Calculated properties

According to PET-OMat-S (machine-learned potential), Na2TlGaSe6 (Cm) has a formation energy of -0.42 eV/atom.
According to r²SCAN, TiAlC (P4/nmm) has a formation energy of -0.58 eV/atom.
At the PBEsol level, BaSc2Y (P4/mmm) shows a formation energy of 0.25 eV/atom.
According to r²SCAN, Cd2Sc2O5 (R3m) has a formation energy of -2.57 eV/atom.
At the r²SCAN level, CaPd2Ga3 (P6/mmm) shows a formation energy of -0.68 eV/atom.
At the PET-OMat-S (machine-learned potential) level, Cu3HgAl8 (Pm-3m) shows a formation energy of -0.10 eV/atom.
According to LDA, MgZn2Se2Te (Cmc2_1) (remark: doubtful: it includes the strain energy of another functional's geometry) has a formation energy of -0.73 eV/atom.
At the LAK level, HfNi2Ge (P6_3/mmc) (remark: doubtful: it includes the strain energy of another functional's geometry) shows a formation energy of -0.53 eV/atom.
At the MS-B86bl level, CsYSSe (R3m) shows a formation energy of -1.81 eV/atom.
According to HSE06, MgGeTeO6 (P312) (remark: doubtful: it includes the strain energy of another functional's geometry) has a formation energy of -1.65 eV/atom.
At the HSE06 level, ZrNb2Si2C5 (R3m) shows a formation energy of 0.04 eV/atom.
According to MACE-MPA-0 (machine-learned potential), LaSb2O4I (P4/mmm) has a formation energy of -2.00 eV/atom.
According to HSE06, ZrAl2Si (I4/mmm) (remark: doubtful: it includes the strain energy of another functional's geometry) has a formation energy of -0.51 eV/atom.
At the SCAN level, FeCo3B2 (Fmm2) (remark: doubtful: it includes the strain energy of another functional's geometry) shows a formation energy of -0.26 eV/atom.
At the LDA level, Ti6In2O (P4/mmm) shows a formation energy of -0.86 eV/atom.
According to TM, cubic LaFeO3 (remark: doubtful) has a formation energy of -2.53 eV/atom. Experiment gives LaFeO3 (Pnma) a formation enthalpy of -1374 kJ/mol (298 K).
At the PBEsol level, WZrSi2 (Imm2) shows a formation energy of -0.28 eV/atom.
At the r2SCAN+D3(BJ) level, Hf3TaS6Se2 (C2/m) shows a formation energy of -1.62 eV/atom.
According to LDA, Ga6P2AsSb3 (P3m1) (remark: doubtful: it includes the strain energy of another functional's geometry) has a formation energy of -0.20 eV/atom.
According to r2SCAN+D3(BJ), Al4Se4BrClI2 (P1) has a formation energy of -1.14 eV/atom.
According to r2SCAN+rVV10, HfTiGe2O8 (Pmmm) has a formation energy of -2.68 eV/atom.
According to PBEsol, In2Ga3As3P2 (R3m) has a formation energy of -0.26 eV/atom.
At the MACE-MPA-0+D3(BJ) (machine-learned potential) level, Be2CdHgSe4 (I-4) shows a formation energy of -0.56 eV/atom.
According to MACE-MPA-0 (machine-learned potential), Rb3Al2GaBi3H3 (R3) has a formation energy of -0.26 eV/atom.